Computed values

## YCu₃Ga₂ (Cmmm, #65), constrained to the YCu₃Al₂ lattice
DFT-PBEsol results
electrical resistivity at 300 K: 13.1 μΩ-cm

## Y₂Pt₂In (Immm, #71)
DFT-r2SCAN results
electrical resistivity at 300 K: 29.5 μΩ-cm

## BaPd₂Ag₄ (I4/mmm, #139)
DFT-r2SCAN results
electrical resistivity at 300 K: 16.7 μΩ-cm

## WAgGa (P4/nmm)
DFT-PBEsol results
electrical resistivity at 300 K: 33.8 μΩ-cm

## Mo2Ga2C (P63/mmc)
DFT-PBEsol results
electrical resistivity at 300 K: 24.2 μΩ-cm
experiment: resistivity 52.5 μΩ cm (polycrystal, 295 K)

## LaMgPd₂Zn (I-4m2, #119), constrained to the SrMgPd₂Zn lattice
DFT-r2SCAN results
electrical resistivity at 300 K: 19.1 μΩ-cm

## WRu5 (P-62m)
DFT-PBEsol results
electrical resistivity at 300 K: 15.0 μΩ-cm

## ordered NbW₀.₅Mo₀.₅ (Fm-3m, #225)
DFT-PBEsol results
electrical resistivity at 300 K: 4.1 μΩ-cm

## LaSiAl₃ (I4mm, #107), constrained to the LaGaAl₃ lattice
DFT-r2SCAN results
electrical resistivity at 300 K: 28.5 μΩ-cm

## W₅Cu (P4/mmm, #123), constrained to the Nb₅Cu lattice
DFT-r2SCAN results
electrical resistivity at 300 K: 43.2 μΩ-cm

## L12 Pt₃Cu
DFT-r2SCAN results
electrical resistivity at 300 K: 8.6 μΩ-cm

## AgLaCuGa₂ (I-4m2, #119), constrained to the MgLaCuGa₂ lattice
DFT-r2SCAN results
electrical resistivity at 300 K: 34.1 μΩ-cm